DFT results

Formula, Space group, Case, Functional, Remark, Result, expt.
MnMoCaP2, I-4m2, -, r2SCAN meta-GGA, doubtful: it relaxed to a cell whose proportions differ from the given one's by over 8%, net magnetic moment μ 0.63 Bohr magnetons per atom, -
LaV2O6, C2/m, -, vdW-DF2, -, mean atomic volume 16.2 Å³ per atom, -
B20 CrSi, -, -1.5% biaxial strain in the (111) plane, r2SCAN meta-GGA, -, lattice constant a 4.528 angstrom; density 5.731 g/cc; average nearest-neighbor distance ⟨dNN⟩ 2.272 angstrom; minimum first-shell coordination distance d_min of Cr 2.264 angstrom; distance from Cr to its farthest first-shell neighbor 2.825 angstrom; (111) out-of-plane strain 1.033 %, "unstrained CrSi (B20, P213): a = 4.622 Å; unstrained CrSi (cubic, P213): density 5.42 g/cm³"
C4HClN2S2, P21/c, at 0.5 GPa, HSE06+D3(BJ), -, mean atomic volume 15.6 Å³ per atom, "C4HClN2S2 (P21/c) at ambient pressure: volume 16.40 Å³/atom (100 K, diffraction)"
AuBaP, P-6m2, "+1.5% uniaxial strain along [0001], other dimensions held", GGA-PBEsol, -, average DOS within approximately ±0.2 eV of the Fermi level 0.188 states/eV per atom; strain energy 1.610 meV atom⁻¹; axial stress under uniaxial loading (tensile positive) 1.350 GPa, -
Ca2Pd4AgSb3, P-4m2, -, GGA-PBEsol, doubtful, average DOS within approximately ±0.2 eV of the Fermi level 0.424 states/eV per atom, -
TiBa2O2S2, P21/m, -, HSE06 hybrid DFT, -, computed band-gap energy 3.62 eV, -
BaGe3O4, P-62c, -, B3LYP, -, computed band-gap energy 3.65 eV, -
VB3, R-3m, +1.6% uniaxial strain along [1-100], GGA-PBEsol, -, average DOS within approximately ±0.2 eV of the Fermi level 0.170 states/eV per atom; strain energy 3.206 meV atom⁻¹; axial stress under uniaxial loading (tensile positive) 8.470 GPa, -
Ir2Sn2SeS, Pc, +1.2% biaxial strain in the (010) plane, GGA-PBEsol, -, mean atomic volume 19.6 Å³ per atom, -
hexagonal NiMg2, -, -, r2SCAN meta-GGA, -, lattice constant a 5.146 angstrom; lattice parameter c 13.06 angstrom; density 3.569 g/cc; average nearest-neighbor distance ⟨dNN⟩ 2.618 angstrom; minimum first-shell coordination distance d_min of Mg 2.624 angstrom; distance from Mg to its farthest first-shell neighbor 3.351 angstrom, "a = 5.19, c = 13.22 Å (hexagonal), density 3.46 g/cm³ (NiMg2 type)"
GaHf4O8, F-43m, -1% biaxial strain in the (001) plane, HSE06 hybrid DFT, -, average DOS within approximately ±0.4 eV of the Fermi level 0.199 states/eV per atom; strain energy 1.230 meV atom⁻¹; half-trace of the in-plane stress tensor (compression negative) -1.084 GPa, -
ecandrewsite (TiZnO3), -, -, HSE06 hybrid DFT, -, computed smallest direct gap 4.861 eV; hole conductivity effective mass (directional harmonic mean) 1.347 m₀, band gap 3.1 eV
Mn2V, Fd-3m, -, MACE-MPA-0 (machine-learned potential), -, formation enthalpy -0.14 eV/atom, -
B4SbAsP2, Pm, +4.5% shear strain between [010] and [001], M06-2X, -, computed band-gap energy 3.10 eV, -
MgTl2H4, I4/mmm, -, AM05, doubtful: the cell is unstable against strain in DFT, single-crystal elastic constant C11 46.81 GPa; single-crystal elastic constant C12 12.26 GPa; single-crystal elastic constant C13 6.56 GPa; single-crystal elastic constant C33 34.90 GPa; single-crystal elastic constant C44 -15.81 GPa, -
2H-SnS2, P-3m1, +1.2% shear strain between [1-100] and [11-20], HSE06+BSE, -, electron–hole binding energy of the lowest direct excitonic state 0.421 eV, -
Y2MnPt9, I4/mmm, -, r2SCAN meta-GGA, not the ground state, formation enthalpy -0.84 eV/atom, -
Si3GeSn2, P3m1, -2% biaxial strain in the (0001) plane, vdW-DF-cx, -, average DOS within approximately ±0.4 eV of the Fermi level 0.174 states/eV per atom, -
SrCaMg4Al4N8, P1, -, r2SCAN meta-GGA, -, computed smallest direct gap 3.037 eV, -
CrMn2I6, C2/m, +0.5% biaxial strain in the (001) plane, rev-vdW-DF2, -, net magnetic moment μ 1.55 Bohr magnetons per atom, -
Hg2MgS3, Cc, -, HSE06 hybrid DFT, -, ΔE relative to the Imm2 configuration 0.073 meV atom⁻¹, -
CdLi2SiS2Se2, Cc, "+1.5% biaxial strain in the (001) plane, other dimensions held", GGA-PBEsol, -, electron effective mass m* 0.22 m₀, -
RuMn, Pm-3m, -, HSE06 hybrid DFT, doubtful, average DOS within approximately ±0.2 eV of the Fermi level 0.405 states/eV per atom; spin polarization near EF 29.19 %; largest local magnetic moment (spin contribution) 3.825 μ_B, -